Computed values

| Crystal | Symmetry | System | Functional | Remark | Result | lab value |
|---|---|---|---|---|---|---|
| hexagonal Ti2TaO3 (10-11) | P-62m | - | r²SCAN | - | vacuum work function 3.6 eV | - |
| orthorhombic CuZnSeCl | Pmmn | - | HSE06+D3 | - | calculated VBM–CBM gap 1.3 eV | - |
| monoclinic NaScHfSe4 (001) | P21/m | - | r²SCAN | - | γ_surf 0.2 J/m^2 | - |
| Zn23PdO24 | C2/m | - | r²SCAN | - | formation energy from the elements -1.5 eV/atom | - |
| orthorhombic Pd5Au4In (131) | Cmmm | - | r²SCAN | - | γ_surf 1.3 J/m^2 | - |
| monoclinic Ga2AlTe3 | C2/m | - | r²SCAN+rVV10 | - | calculated VBM–CBM gap 1.5 eV | - |
| rhombohedral LiNbSeS | R3m | - | r²SCAN+rVV10 | - | bulk modulus K 79 GPa | - |
| L21 ScAu2In | - | - | r²SCAN | - | magnetic moment per atom 0.0 μB/atom | - |
| BaTa10C9 | P4/mmm | - | r²SCAN | - | formation energy from the elements -0.5 eV/atom | - |
| cubic Cu3Ti2Ta2O12 (211) | Pn-3 | - | r²SCAN+U | may be polar | γ_surf 1.5 J/m^2 | - |
| cubic FeCuGa2 | Fm-3m | - | r²SCAN | - | average volume per atom 13 A^3/atom | - |
| tetragonal RhTiVO6 (110) | P42nm | - | r²SCAN+U | - | γ_surf 1.0 J/m^2 | - |
| tetragonal Ta2W6CoAl | P4/mmm | - | r²SCAN | - | calculated VBM–CBM gap 0.0 eV | - |
| La2RuPtAl2 | Pmc21 | - | r²SCAN | - | elastic shear modulus 21 GPa; Young modulus 58 GPa | - |
| orthorhombic Ti2TaO2N (010) | Amm2 | - | PBEsol | - | γ_surf 2.1 J/m^2 | - |
| Al4BiSb3 | Pmn21 | - | r²SCAN+rVV10 | - | bulk modulus K 55 GPa | - |
| tetragonal Ni15O16 | I4/mmm | - | r²SCAN+U | - | formation energy from the elements -1.2 eV/atom | - |
| orthorhombic V15RhB16 | Pmm2 | - | r²SCAN | - | bulk modulus K 287 GPa | - |
| hexagonal Ca2BiI | P-6m2 | - | r²SCAN+rVV10 | - | average volume per atom 35 A^3/atom | - |
| monoclinic Hg2CdTeSeS | Cc | - | r²SCAN | - | ρ_calc 6.97 g/cm³; formation energy with respect to competing phases 47 meV per atom; cohesion energy 2.00 eV/atom; electronic DOS g(EF) 0.00 per eV per atom | - |
| SrCu9Al4 | I4/mcm | (100) surface | r²SCAN | - | γ_surf 1.5 J/m^2 | - |
| cubic AuBe | P213 | - | r²SCAN | - | calculated VBM–CBM gap 0.0 eV | band gap 0 eV (a metal, no gap) |
| hexagonal Zr3Ta2BeGa3 (11-20) | P63/mcm | - | PBEsol | - | vacuum work function 4.2 eV | - |
| orthorhombic Ac2PtN3 (001) | Immm | - | r²SCAN+rVV10 | - | vacuum work function 4.4 eV | - |
| PbFCl-type lanthanum fluoride sulfide | - | - | r²SCAN | - | ρ_calc 5.50 g/cm³; formation energy with respect to competing phases -42 meV per atom; cohesion energy 6.05 eV/atom | density 5.581 g/cm³ (tetragonal PbFCl type, X-ray density) |
| rhombohedral Ni3Rh2Pt4Ag2 | R-3m | - | r²SCAN | the magnetic order is undecided | maximum local magnetic moment 1.10 μB; volume magnetization μ0M 0.09 T; modulus of the electron spin polarization P(EF) 4 %; FM stabilisation energy against the most favourable competing order -14 meV per magnetic atom | - |
| CaCuF4 | I4/mcm | - | r²SCAN | - | ρ_calc 3.99 g/cm³; formation energy with respect to competing phases -14 meV per atom; cohesion energy 4.64 eV/atom | - |
| triclinic Cu9O8(O2) | P-1 | - | r²SCAN+U+rVV10 | - | magnetic moment per atom 0.0 μB/atom | - |
| WAs2O7 | P1 | - | r²SCAN | - | ρ_calc 5.18 g/cm³; formation energy with respect to competing phases 85 meV per atom; cohesion energy 4.94 eV/atom | - |
| trigonal Al9O12(AsO4) | P3 | - | r²SCAN | - | magnetic moment per atom 0.0 μB/atom | - |
| trigonal SrMg2P2 | P-3m1 | - | the study of doping limits (r²SCAN, against HSE06's band edges) | - | p-type Fermi level limit above Ev -0.02 eV; n-type doping limit below the conduction band minimum -0.54 eV; larger of the doping-limit offsets EC − E_lim(n) and E_lim(p) − EV -0.02 eV | - |
| tetragonal Sr3PbSe4 (001) | I4/mmm | - | r²SCAN+rVV10 | - | γ_surf 0.5 J/m^2 | - |